Calculated properties

2H-tantalum disulfide, under biaxial strain of -1.5% in the (0001) plane by HSE06+D3(BJ) (remark: without LO-TO splitting) → highest zone-center phonon frequency 428 cm⁻¹ [experiment: unstrained TaS2 (2H, P63/mmc): highest zone-centre phonon 400 cm⁻¹ (Raman spectroscopy)]
LaTeCl (Pnma) by r2SCAN → lattice constant a 8.007 Å, lattice constant b 4.544 Å, lattice constant c 9.472 Å, density 5.820 g/cm³, mean distance to the nearest neighbour 3.119 Å [experiment: a = 7.952, b = 4.508, c = 9.404 Å (X-ray diffraction, on the paper's own axes)]
BeCdSn2SbAs3 (Cm) by HSE06 (remark: doubtful: it includes the strain energy of another functional's geometry) → formation energy -0.17 eV per atom
Ru3WTa (Cmcm) by LDA → density of states within about 0.2 eV of the Fermi level 0.727 states/eV per atom
SrPt2GeAl (I-4m2) by PBEsol → lowest optical phonon at the zone centre (negative if imaginary) 90.12 cm⁻¹, resistivity from phonons at 300 K (in the basal plane) 13.24 μΩ cm, resistivity from phonons at 300 K (along c) 43.84 μΩ cm, electron-phonon coupling constant λ 0.467, electrons' mean free path at 300 K 7.204 nm
HfWSi2 (P21/m) by r2SCAN → formation energy -0.38 eV per atom
Ag2Tl2SeTe (P-6m2) by PBEsol → shear modulus (Hill average) 15.06 GPa, Young's modulus (Hill average) 40.09 GPa, elastic constant C11 88.54 GPa, elastic constant C12 60.13 GPa, elastic constant C13 25.31 GPa, elastic constant C33 31.84 GPa
La4NAsSb2 (P2/m) by r2SCAN → density 6.273 g/cm³, mean distance to the nearest neighbour 2.914 Å, lattice constant a 7.434 Å, lattice constant b 4.382 Å, lattice constant c 7.627 Å, β of the conventional cell 108.9 °
ilmenite magnesium titanate, under biaxial strain of +2% in the (11-20) plane by PET-OMat-S+D3(BJ) (machine-learned potential) → volume 10.6 Å³ per atom [experiment: unstrained MgTiO3 (R-3): volume 10.25 Å³/atom (diffraction)]
Sn4Se3S (Cm) by optB88-vdW → calculated smallest direct gap 1.148 eV [experiment: Sn4Se3S (alloy, Pnma): band gap 0.94 eV (300 K)]
HgTl2SiSe4 (I-42m) by AM05 → volume 27.0 Å³ per atom
rhombohedral BaBiO3 (R-3) by LDA (remark: doubtful: the gap is so narrow that the bands may be crossed or inverted) → calculated smallest direct gap 0.882 eV
β-HfBaP2O8 by r2SCAN → lattice constant a 5.263 Å, lattice constant c 7.516 Å, density 4.658 g/cm³, mean distance to the nearest neighbour 1.689 Å
CoZnTi4N2 (Amm2) by RPA@r2SCAN → formation energy -1.01 eV per atom
CoTiSi (P-62m) by PET-MAD-S 1.6 (machine-learned potential) → volume 12.7 Å³ per atom
Ni2PtPd (P4/mmm) by LDA (remark: doubtful) → volume 12.4 Å³ per atom